DFT results

| Compound | Space group | Case | Functional | Remark | Computed E_gap [eV] | measured |
|---|---|---|---|---|---|---|
| BaNiZnAs2 | I-4m2, tetragonal | - | DFT-PBEsol | - | 0.00 | - |
| Mg3Zn3S2Te3Se | Cm, monoclinic | +2% [010] uniaxial strain, lateral dimensions fixed | hybrid DFT (HSE06) | - | 2.45 | - |
| Hf2Mn3Ir | R-3m, rhombohedral | (11-20) in-plane biaxial strain of -1% | DFT (r2SCAN) | not the ground state | 0.00 | - |
| delafossite AgAlO2 | R-3m, rhombohedral | under 12 GPa | DFT (r2SCAN) | - | 2.03 | AgAlO2 (3-layer polytype, R-3m) at ambient pressure: band gap = 3.2 eV (powder, diffuse reflectance) |
| GaAsSSe3 | P1, triclinic | in the InAsSSe3 lattice | r2SCAN0 | - | 3.16 | - |
| Ti2VC2Si | P3m1, trigonal | - | r2SCAN+SOC | - | 0.00 | - |
| BaRuFeO6 | P312, trigonal | - | rMS-RPBEl | - | 0.00 | - |
| CuBS2 | I-42d | - | AK13 | - | 2.41 | band gap = 3.61 eV (powder, UV-Vis diffuse reflectance) |